DFT results

Crystal, Symmetry, Case, Theory, Remark, Result, lab value
S2 Se1 Si1 Y4, "P2/m, #10", -, LAK, -, density of states within about 0.4 eV of the Fermi level 0.319 states/eV per atom, -
Au1 Fr1 Se1, "Cmcm, #63", "neutral gold vacancy defect, 24-atom supercell, elemental reference states", DFT (LDA), doubtful: it includes the strain energy of another functional's geometry, formation energy 0.97 eV, -
O6 Pb2 Ti1 Zr1, "Pmm2, #25", "fluorine-for-oxygen substitution (next to 2 Ti), doped with 16.7% fluorine", SCAN, -, calculated widest gap near the Fermi level 2.355 eV; calculated gap between filled and empty levels 0.000 eV, -
SnGeCSi5, P222, -, DFT-PBEsol, doubtful: the cell and its end members may not have kept one structure, energy of mixing from SnGe2Si5 and SnC2Si5 in the P-42m structure 81.68 meV/atom, -
At4 Ba4 Pb1 (110) surface, "C2/m, #12", slab thickness = 9.6 Å, DFT-PBEsol, -, electron affinity 2.55 eV, -
W2Pt4Ni3, C2/m, "(001) surface, 15.1 Å film", DFT-PBEsol, -, density of states within about 0.2 eV of the Fermi level 0.645 states/eV per atom, -
Au12 In1 Pd3, "P4/mmm, #123", "neutral palladium vacancy defect (site 1 of 2), supercell of 32 atoms", DFT-HSE06, -, density of states within about 0.4 eV of the Fermi level 0.239 states/eV per atom, -
H4 K2 Mg1, "I4/mmm, #139", -, DFT-HSE06, -, lattice constant a 4.019 Å; lattice constant c 13.55 Å; density 1.617 g/cm³; mean distance to the nearest neighbour 2.231 Å; shortest distance between two atoms 1.999 Å, "a = 4.036, c = 13.592 Å (diffraction)"
Pt2CuZn, R-3m, "(11-20) surface, 5.5 Å film", DFT-r2SCAN, -, surface energy 1.78 J/m2, -
Cs2 I6 Th1, "P-3m1, #164", -, OFR2, doubtful: it includes the strain energy of another functional's geometry, formation energy -1.71 eV/atom, -
Cd3 Mg1 N8 Ti4, "P1, #1", -, DFT-r2SCAN, -, hole mass (harmonic mean over directions) 1.244 m_e, -
SrYZn2Ga2, C2/m, "La substituting for Sr, 1 in 4", r2SCAN+SOC, -, substitution energy -0.27 eV, -
Be3 N2 (10-10) surface, "P6_3/mmc, #194", slab thickness = 9.8 Å, N12-SX, -, electron affinity 1.56 eV, -
Cr1 F6 Mo1, "R-3, #148", "neutral molybdenum-on-chromium antisite defect, supercell of 32 atoms", DFT-PBEsol, -, density of states within about 0.4 eV of the Fermi level 0.133 states/eV per atom; spin polarisation near the Fermi level 93.12 %; net spin moment of the cell 24 μB; largest spin moment on one atom 2.705 μB, -
VSe2, P-6m2, "sheet, 2 layers", SCAN+rVV10, -, ionization potential 5.59 eV, -
WTa2Ru5, Fmm2, -, HISS, -, volume 14.6 Å³/atom, -